[GW (G₀W₀@PBEsol)] MgZn2S2Se (space group P3m1), +1.5% biaxial strain in the (0001) plane: calculated band gap = 2.52 eV
[PBE] L12 MnZn3 (space group Pm-3m) (remark: not the ground state): K0 = 84 GPa
[PBE] SnO, sheet: VBM depth below vacuum = 5.39 eV
[PET-OMAD-S (machine-learned potential)] VTaSi4 (space group Amm2): frequency of the lowest Γ-point optical mode (negative values denote imaginary frequencies) = 125.2 cm-1
[revPBE] Li2CuW2O8 (space group P-1), -1.5% uniaxial strain along [100]: directionally averaged hole effective mass (harmonic mean) = 1.432 m₀, maximum atom-resolved spin moment = 0.570 Bohr magnetons [measured: unstrained Li2CuW2O8 (P-1): ordered moment 0.65 μB (for Cu, 1.5 K, neutron powder diffraction)]
[MACE-MPA-0 (machine-learned potential)] SnSi5C6 (space group Cm), -3.6% biaxial strain in the (001) plane, other dimensions held: ΔE vs. the undeformed cell = 46.20 meV atom⁻¹, half-trace of the in-plane stress tensor (compression negative) = -19.38 GPa
[PBE+D3(BJ)] HfMoSe4 (space group P-3m1): average volume per atom = 21.8 Å³/atom
[PBEsol] Ti (space group P6/mmm), at 8 GPa: average volume per atom = 15.5 Å³/atom [measured: Ti (P63/mmc) at ambient pressure: volume 17.64 Å³/atom (diffraction)]
[PBEsol] ordered Mg0.5Cd0.5SnO3 (space group R3), +1% uniaxial strain along [1-100]: average volume per atom = 12.2 Å³/atom
[PBE] Pd3AgCu2Sn2 (space group Pm): lattice constant a = 5.020 Å, unit-cell edge length b = 4.557 Å, lattice constant c = 5.721 Å, ρ_calc = 10.04 g/cm3, mean nearest-neighbor separation = 2.746 Å, β (conventional cell) = 90.03 °
[MACE-MPA-0 (machine-learned potential)] GaAlNP (space group Cm), +0.8% biaxial strain in the (001) plane: average volume per atom = 15.5 Å³/atom
[r2SCAN] ZrMoC2 (space group P4/mmm), +0.75% biaxial strain in the (001) plane: average volume per atom = 11.7 Å³/atom